r²SCAN run on YCu₁₁Zn (P-1), neutral interstitial boron atom (Bᵢ), 26-atom supercell finished: displacement d_max of the most displaced host atom = 0.169 angstrom
PBEsol+DMFT run on CoGe (Pnma), (001) surface, 12.1 Å film finished: calculated bandgap = 0.00 eV; vs measured: bulk CoGe (P213): band gap 0 eV (metallic, no gap)
SG4 run on CdZn₂S₂Te (P3m1), (11-20) surface plane, 8.1 Å thick layer finished: electron affinity = 3.79 eV
SG4 run on VPd₁₄Ga (P4/mmm) finished: average DOS within approximately ±0.4 eV of the Fermi level = 1.165 states/eV per atom